Simulation summary

calcite-type ScBO3 (R-3c)
functional: HSE06
magnetization M: 0.00 μB/atom

CrB-type PdZr
functional: revTPSS
magnetization M: 0.00 μB/atom

HgSeTeZn (R3m)
functional: HSE06+D3
magnetization M: 0.00 μB/atom

AsLa<sub>3</sub>O<sub>7</sub> (Cmcm)
functional: HSE06
magnetization M: 0.00 μB/atom

F<sub>6</sub>RbRu (R-3m)
functional: r²SCAN
magnetization M: 0.00 μB/atom

ordered InSb<sub>0.875</sub>As<sub>0.125</sub> (F-43m)
functional: r²SCAN
magnetization M: 0.00 μB/atom

Al<sub>3</sub>CoO<sub>6</sub> (R3)
functional: r2SCAN+U+rVV10
magnetization M: 0.00 μB/atom

CuEuFTe (P4/nmm)
functional: r²SCAN
remark: the magnetic order is undecided
magnetization M: 1.75 μB/atom

Mg2Zn17 (R-3m)
functional: r²SCAN
magnetization M: 0.00 μB/atom

AlSbTeZn (P3m1)
functional: HSE06
magnetization M: 0.00 μB/atom

Co<sub>3</sub>Sc<sub>2</sub>Si<sub>5</sub> (Ibam)
functional: r²SCAN
remark: the magnetic order is undecided
magnetization M: 0.04 μB/atom

LaO<sub>6</sub>RhTe (P-31c)
functional: r²SCAN
magnetization M: 0.00 μB/atom

ordered Mg<sub>0.8</sub>Cd<sub>0.2</sub>Te (I-4)
functional: HSE06
magnetization M: 0.00 μB/atom

Rb2CdGeTe4 (I-42m)
functional: r²SCAN
magnetization M: 0.00 μB/atom

ordered CdSe<sub>0.5</sub>S<sub>0.5</sub> (R3m)
functional: r²SCAN
magnetization M: 0.00 μB/atom

Zr6P2N (C2/m)
functional: r²SCAN
magnetization M: 0.00 μB/atom

LiSbO3 (R3c)
functional: r²SCAN
magnetization M: 0.00 μB/atom

Mg2TiIn4 (Cmmm)
functional: r²SCAN
magnetization M: 0.00 μB/atom

GdSn<sub>6</sub>V<sub>6</sub> (P6/mmm)
functional: r²SCAN
magnetization M: 0.38 μB/atom
measured: saturation moment per atom = 0.5385 μB (MgFe6Ge6-type hexagonal, single crystal, in a saturating field, 2 K, isothermal magnetisation)

Ag<sub>2</sub>SSe<sub>3</sub>SiZn (Cm)
functional: HSE06
magnetization M: 0.00 μB/atom

Co<sub>3</sub>Ni<sub>8</sub> (C2/m)
functional: r²SCAN
magnetization M: 1.04 μB/atom

Bi<sub>6</sub>MgO<sub>12</sub> (R-3)
functional: r²SCAN
remark: the magnetic order is undecided
magnetization M: 0.21 μB/atom

antifluorite Mg<sub>2</sub>Sn
functional: r²SCAN
magnetization M: 0.00 μB/atom

NaCa4B3N6 (Im-3m)
functional: r²SCAN
magnetization M: 0.00 μB/atom

NaBaSbSe3 (P21/c)
functional: HSE06
magnetization M: 0.00 μB/atom

AgCuSnTe<sub>3</sub> (Cc)
functional: r2SCAN+rVV10
magnetization M: 0.00 μB/atom

GeTi (Pnma)
functional: r²SCAN
magnetization M: 0.00 μB/atom

Ni<sub>4</sub>Pd<sub>5</sub> (Immm)
functional: r2SCAN+rVV10
magnetization M: 0.58 μB/atom

KNaO<sub>5</sub>SmTa (P4/nmm)
functional: r²SCAN
remark: 4f moments left out
magnetization M: 0.00 μB/atom

Ge<sub>2</sub>Ru<sub>2</sub>Sr (I4/mmm)
functional: r²SCAN
magnetization M: 0.00 μB/atom

Zn2Ti5N3 (R-3m)
functional: r²SCAN
magnetization M: 0.00 μB/atom

Br<sub>5</sub>Cs<sub>3</sub>Fe (I4/mcm)
functional: r²SCAN
remark: the magnetic order is undecided
magnetization M: 0.44 μB/atom